Formula, Symmetry, System, experimental value, Method, Remark, Result
orthorhombic Co4YSrC4, F222, fixed SrYIr4C4 cell, -, PBEsol, doubtful, average nearest-neighbor distance 2.223 angstrom
hexagonal ordered GaSe0.5S0.5, P-6m2, -, -, PBE+D3(BJ), -, V/N 23 Å^3/atom
rhombohedral PbSiBi2, R3m, -, -, LDA, -, V/N 32 Å^3/atom
InSe, -, 2D sheet, -, HSE06, -, theoretical band gap Eg 2.5 eV
monoclinic HfO2, P2_1/c, -, band gap 5.7 eV (monoclinic), LDA, -, theoretical band gap Eg 3.9 eV
2H-MoTe2, P6_3/mmc, -, "smallest direct gap 1.06 eV (roughly, as the A exciton's energy, at an unstated temperature, by spectroscopic ellipsometry, on exfoliated multilayer flakes)", GW (G0W0@LDA), -, theoretical lowest direct bandgap 1.254 eV
TlAlPAs, P3m1, -, -, RPBE, -, V/N 26 Å^3/atom
trigonal Pb4C3Ge, P3m1, -, -, LDA, doubtful: it includes the strain energy of another functional's geometry, formation enthalpy 1.3 eV/atom
TaNbTe8, P422, -, -, PBEsol, -, C44 11.35 GPa
trigonal InY2N3, P-3m1, -, -, PET-MAD-S 1.6 (machine-learned potential), -, bulk elastic modulus 154 GPa
rhombohedral AgCo, R-3m, "ε_[0001] = +1.5%, uniaxial", -, PBEsol, -, average strain perpendicular to the loading direction -0.320 %
Pd2Au3Cu2Si3, P2/m, +0.8% uniaxial strain along [010], -, PBEsol, -, lattice parameter a 5.796 angstrom; unit-cell parameter b 2.860 angstrom; unit-cell edge length c 9.463 angstrom; D_calc 11.10 g/cm^3; average nearest-neighbor distance 2.456 angstrom; shortest Cu–X distance (X in the first shell) 2.365 angstrom